First-principles data

According to hybrid DFT (HSE06), rhombohedral HfSeS (space group No. 166) has a calculated lowest direct bandgap of 2.46 eV.
In experiments on Ba3Lu4O9 (R3), the band gap is 5.64 eV (powder, diffuse reflectance). According to DFT (r2SCAN), rhombohedral Ba$_{3}$Lu$_{4}$O$_{9}$ (space group No. 146) has a calculated lowest direct bandgap of 3.95 eV.
According to hybrid DFT (HSE06), tetragonal K$_{3}$BP$_{2}$ (space group No. 136) has a calculated lowest direct bandgap of 2.44 eV.
According to hybrid DFT (HSE06), cubic K$_{2}$SO$_{4}$ (potassium sulfate) (space group No. 227) has a calculated lowest direct bandgap of 5.58 eV.
Experimentally, BiSeI (Pnma) has a smallest direct gap of 1.39 eV (film, room-temperature photoluminescence peak) and a density of 7.16 g/cm³ (298 K, X-ray). According to HSE06+D3, trigonal BiSeI (bismuth selenoiodide) (space group No. 156) has a calculated lowest direct bandgap of 1.95 eV, a density of 7.09 g/cm3 and a decomposition energy (negative if stable) of 25 meV atom⁻¹.
According to DFT (r2SCAN), orthorhombic Li$_{2}$CoH$_{7}$ (space group No. 44) (no spin) has a calculated lowest direct bandgap of 3.08 eV.
According to hybrid DFT (HSE06), Ca2PBr (space group R-3m) has a calculated lowest direct bandgap of 2.65 eV.
At the hybrid DFT (HSE06) level, tetragonal Na$_{2}$SrTa$_{2}$O$_{7}$ (space group No. 139) shows a calculated lowest direct bandgap of 4.30 eV.
According to hybrid DFT (HSE06), Sr2CrN3 (space group P-1) has a calculated lowest direct bandgap of 2.01 eV.
According to hybrid DFT (HSE06), orthorhombic NaAlF$_{4}$ (sodium tetrafluoroaluminate) (space group No. 63) has a calculated lowest direct bandgap of 9.12 eV.
When LiBr (rock salt, Fm-3m) is measured, the band gap is 7.6 eV (mostly low-temperature values). According to hybrid DFT (HSE06), LiBr (space group P63/mmc) has a calculated lowest direct bandgap of 6.18 eV.
In the lab, BaTiO3 (P4mm) shows a smallest direct gap of 3.05 eV (298 K, optical absorption). At the r2SCAN+U level, rhombohedral barium titanate shows a calculated lowest direct bandgap of 3.21 eV.
At the r2SCAN+U+rVV10 level, trigonal KFe$_{2}$F$_{6}$ (space group No. 163) shows a calculated lowest direct bandgap of 1.02 eV.
At the hybrid DFT (HSE06) level, orthorhombic BeMoN$_{2}$ (space group No. 58) shows a calculated lowest direct bandgap of 2.36 eV.
At the r2SCAN+rVV10 level, orthorhombic PbLuO$_{2}$F (space group No. 62) shows a calculated lowest direct bandgap of 2.93 eV.
According to r2SCAN+U, tetragonal CoTcCl$_{6}$ (space group No. 85) has a calculated lowest direct bandgap of 1.54 eV.
According to HSEsol, Ag2ZrS3 (space group P31m) has a calculated lowest direct bandgap of 2.17 eV, a density of 5.33 g/cm3 and a decomposition energy (negative if stable) of 21 meV atom⁻¹.
According to hybrid DFT (HSE06), rhombohedral LiPbIrF$_{6}$ (space group No. 146) has a calculated lowest direct bandgap of 4.17 eV.
At the hybrid DFT (HSE06) level, orthorhombic SrCaO$_{2}$ (space group No. 59) shows a calculated lowest direct bandgap of 4.97 eV.
At the hybrid DFT (HSE06) level, orthorhombic Hg$_{2}$SiO$_{4}$ (space group No. 70) shows a calculated lowest direct bandgap of 3.23 eV, a density of 7.76 g/cm3 and a decomposition energy (negative if stable) of 8 meV atom⁻¹.
At the hybrid DFT (HSE06) level, triclinic BiTe$_{2}$Br$_{4}$ (space group No. 2) shows a calculated lowest direct bandgap of 1.42 eV.
According to r2SCAN+U, trigonal MgNiO(OH)F (space group No. 156) has a calculated lowest direct bandgap of 2.64 eV.
According to r2SCAN+U+rVV10, triclinic FeNbCl$_{6}$ (space group No. 2) has a calculated lowest direct bandgap of 0.24 eV.
At the hybrid DFT (HSE06) level, orthorhombic CsCaThCl$_{7}$ (space group No. 63) shows a calculated lowest direct bandgap of 5.17 eV.